Simulation summary

tungsten molybdenum iridium oxide (WMoIr2O8) (Pmmm) was studied in MACE-MPA-0 (machine-learned potential) (remark: doubtful: it relaxed to a cell whose proportions differ from the given one's by over 8%), where its Hill-averaged shear modulus GH equals 77.31 GPa and its Young's modulus (Voigt–Reuss–Hill average) equals 208.1 GPa.
Within GFN1-xTB (tight binding), tin germanide (SnGe) (P3m1) is found to have a Hill-averaged shear modulus GH of 11.62 GPa, a Young's modulus (Voigt–Reuss–Hill average) of 32.73 GPa, an elastic constant C11 of 68.23 GPa, an elastic constant C12 of 54.53 GPa, an elastic constant C13 of 47.57 GPa and an elastic constant C33 of 100.2 GPa.
Within SevenNet-l3i5 (machine-learned potential), Ag2CuIn intermetallic (Pmm2) is found to have a Hill-averaged shear modulus GH of 14.46 GPa and a Young's modulus (Voigt–Reuss–Hill average) of 41.27 GPa.
GaIn3As3Sb (Pmm2) was studied in DFT-PBEsol (remark: doubtful), where its Hill-averaged shear modulus GH equals 24.78 GPa, its Young's modulus (Voigt–Reuss–Hill average) equals 64.51 GPa, its νH equals 0.302, its calculated Vickers hardness (empirical relation) equals 3.742 GPa, its speed of sound (longitudinal, polycrystalline) equals 3.955 km s⁻¹ and its transverse sound velocity vt of the polycrystalline aggregate equals 2.108 km s⁻¹.
Within PET-OMAD-S (machine-learned potential), V2SiC (P4/mmm) is found to have a Hill-averaged shear modulus GH of 101.6 GPa, a Young's modulus (Voigt–Reuss–Hill average) of 260.4 GPa, an elastic constant C11 of 334.3 GPa, an elastic constant C12 of 172.5 GPa, an elastic constant C13 of 88.53 GPa and an elastic constant C33 of 422.3 GPa.
niobium vanadium silicide (NbV4Si3) (I4/mcm) was studied in PET-OMAD-S (machine-learned potential), where its Hill-averaged shear modulus GH equals 102.9 GPa, its Young's modulus (Voigt–Reuss–Hill average) equals 260.4 GPa, its elastic constant C11 equals 384.9 GPa, its elastic constant C12 equals 96.35 GPa, its elastic constant C13 equals 100.2 GPa and its elastic constant C33 equals 309.3 GPa.
Within PET-OMat-S (machine-learned potential), Pd8Ge3Si5 (Cm) is found to have a Hill-averaged shear modulus GH of 46.37 GPa and a Young's modulus (Voigt–Reuss–Hill average) of 124.7 GPa.
Within MACE-MPA-0 (machine-learned potential), magnesium copper oxide (Mg2Cu3O5) (Imm2) is found to have a Hill-averaged shear modulus GH of 22.57 GPa, a Young's modulus (Voigt–Reuss–Hill average) of 63.61 GPa, a νH of 0.409, a speed of sound (longitudinal, polycrystalline) of 5.756 km s⁻¹, a transverse sound velocity vt of the polycrystalline aggregate of 2.257 km s⁻¹ and a Debye temperature (elastic) of 333.0 K.
tungstenite (WS2) (P63/mmc) was studied in rev-vdW-DF2, where its Hill-averaged shear modulus GH equals 43.61 GPa, its Young's modulus (Voigt–Reuss–Hill average) equals 105.2 GPa, its elastic constant C11 equals 243.9 GPa, its elastic constant C12 equals 53.70 GPa and its elastic constant C13 equals 10.81 GPa. Experimentally, WS2 (P63/mmc) has a Young's modulus of 302.4 GPa (monolayer).
Within PET-OMAD-S (machine-learned potential), molybdenum indium arsenide (Mo6InAs) (Pm-3) is found to have a Hill-averaged shear modulus GH of 117.2 GPa, a Young's modulus (Voigt–Reuss–Hill average) of 301.4 GPa, an elastic constant C11 of 442.8 GPa, an elastic constant C12 of 129.6 GPa and an elastic constant C44 of 96.43 GPa.
Within DFT-r2SCAN, Cd2SSe (P3m1) (using the Hg2SSe cell parameters) is found to have a Hill-averaged shear modulus GH of 16.78 GPa, a Young's modulus (Voigt–Reuss–Hill average) of 45.19 GPa, an elastic constant C11 of 72.94 GPa, an elastic constant C12 of 40.24 GPa and an elastic constant C13 of 33.42 GPa.
Hf2S3Se (P3m1) was studied in DFT (LDA), where its Hill-averaged shear modulus GH equals 32.72 GPa, its Young's modulus (Voigt–Reuss–Hill average) equals 79.38 GPa, its elastic constant C11 equals 151.9 GPa, its elastic constant C12 equals 30.26 GPa and its elastic constant C13 equals 11.87 GPa.
Within SevenNet-0 (machine-learned potential), ScAs (Fm-3m) (on the lattice of YAs) is found to have a Hill-averaged shear modulus GH of 15.20 GPa, a Young's modulus (Voigt–Reuss–Hill average) of 39.00 GPa, an elastic constant C11 of 38.71 GPa, an elastic constant C12 of 25.57 GPa, an elastic constant C44 of 26.36 GPa and a νH of 0.283.
Within r²SCAN+D3(BJ)-ATM, argutite (GeO2) is found to have a Hill-averaged shear modulus GH of 149.9 GPa, a Young's modulus (Voigt–Reuss–Hill average) of 376.5 GPa, an elastic constant C11 of 333.4 GPa, an elastic constant C12 of 192.7 GPa and an elastic constant C13 of 181.5 GPa. When GeO2 (P42/mnm) is measured, the shear modulus is 150.8 GPa (rutile structure, 298 K, isotropic average), the Young's modulus is 378 GPa (tetragonal), the C11 is 337.2 GPa (rutile structure, 298 K), the C12 is 188.2 GPa (single crystal, ultrasonics) and the C13 is 187.4 GPa (rutile structure, 298 K).
In2PSb (P3m1) was studied in SevenNet-l3i5 (machine-learned potential), where its Hill-averaged shear modulus GH equals 18.55 GPa, its Young's modulus (Voigt–Reuss–Hill average) equals 48.65 GPa, its elastic constant C11 equals 67.16 GPa, its elastic constant C12 equals 30.92 GPa, its elastic constant C13 equals 27.59 GPa and its elastic constant C33 equals 80.72 GPa.
half-Heusler TiCoAs (F-43m) was studied in DFT-PBEsol, where its Hill-averaged shear modulus GH equals 97.28 GPa, its Young's modulus (Voigt–Reuss–Hill average) equals 247.5 GPa, its elastic constant C11 equals 303.9 GPa, its elastic constant C12 equals 119.5 GPa and its elastic constant C44 equals 100.8 GPa.
Within PBE+D4, Se (P3121) is found to have a Hill-averaged shear modulus GH of 21.23 GPa, a Young's modulus (Voigt–Reuss–Hill average) of 51.47 GPa, an elastic constant C11 of 40.41 GPa, an elastic constant C12 of 10.21 GPa and an elastic constant C13 of 26.84 GPa. In the lab, Se (P3121) shows a shear modulus of 6.46 GPa (gray), a Young's modulus of 23.4 GPa (hexagonal, isotropic average from single-crystal elastic constants, ultrasonics), a C11 of 19.8 GPa (single crystal), a C12 of 7.1 GPa (hexagonal, single crystal, 300 K) and a C13 of 26.2 GPa (hexagonal, single crystal, 300 K).
Within DFT-PBEsol, Ga2PAs (P3m1) is found to have a Hill-averaged shear modulus GH of 47.32 GPa, a Young's modulus (Voigt–Reuss–Hill average) of 117.8 GPa, an elastic constant C11 of 146.5 GPa, an elastic constant C12 of 48.97 GPa and an elastic constant C13 of 32.36 GPa.
Within PBE+D3, wurtzite ZnS is found to have a Hill-averaged shear modulus GH of 34.07 GPa, a Young's modulus (Voigt–Reuss–Hill average) of 89.35 GPa, an elastic constant C11 of 127.0 GPa, an elastic constant C12 of 60.29 GPa and an elastic constant C13 of 46.31 GPa. In the lab, it shows a shear modulus of 33.3 GPa (single crystal), a Young's modulus of 87.3 GPa (single crystal), a C11 of 131.2 GPa, a C12 of 66.3 GPa and a C13 of 50.9 GPa.
SiSn (R-3m) was studied in DFT-PBE, where its Hill-averaged shear modulus GH equals 36.51 GPa, its Young's modulus (Voigt–Reuss–Hill average) equals 89.61 GPa, its elastic constant C11 equals 110.3 GPa, its elastic constant C12 equals 31.06 GPa and its elastic constant C13 equals 23.47 GPa.
Within SevenNet-l3i5+D3(BJ) (machine-learned potential), lead zinc iodide (Pb2ZnI6) (P3m1) is found to have a Hill-averaged shear modulus GH of 3.77 GPa, a Young's modulus (Voigt–Reuss–Hill average) of 10.50 GPa, an elastic constant C11 of 26.33 GPa, an elastic constant C12 of 21.28 GPa, an elastic constant C13 of 8.55 GPa and an elastic constant C33 of 22.53 GPa.
Within DFT-PBE, cubic perovskite PbTiO3 is found to have a Hill-averaged shear modulus GH of 92.23 GPa, a Young's modulus (Voigt–Reuss–Hill average) of 234.9 GPa, an elastic constant C11 of 281.4 GPa, an elastic constant C12 of 118.5 GPa and an elastic constant C44 of 100.2 GPa. When PbTiO3 (Pm-3m) is measured, the C11 is 234 GPa (cubic paraelectric, 783 K) and the C44 is 62 GPa (cubic paraelectric, 783 K). When PbTiO3 (P4mm) is measured, the Young's modulus is 81 GPa (298 K).
wurtzite AlN (P63mc) (at 10 GPa) was studied in MEAM (force field), where its Hill-averaged shear modulus GH equals 71.01 GPa, its Young's modulus (Voigt–Reuss–Hill average) equals 196.7 GPa, its elastic constant C11 equals 378.8 GPa, its elastic constant C12 equals 253.2 GPa, its elastic constant C13 equals 225.2 GPa and its elastic constant C33 equals 403.8 GPa. In experiments on AlN (P63mc) at ambient pressure, the shear modulus is 131 GPa (ceramic, average over several tests, plate impact tests), the Young's modulus is 300 GPa (ceramic, 95% purity, zero open porosity) and the C12 is 148.5 GPa (single crystal, ultrasonic pulse-echo). In experiments on AlN (hexagonal, P63mc) at ambient pressure, the C11 is 390 GPa (single crystal, extracted by fitting measured SAW data, surface acoustic wave velocities). In experiments on AlN (wurtzite, P63mc) at ambient pressure, the C13 is 99 GPa (298 K) and the C33 is 389 GPa (298 K).
Within PET-OMat-S (machine-learned potential), ruthenium vanadium niobium oxide (RuV2NbO8) (C2/m) is found to have a Hill-averaged shear modulus GH of 95.58 GPa and a Young's modulus (Voigt–Reuss–Hill average) of 245.3 GPa.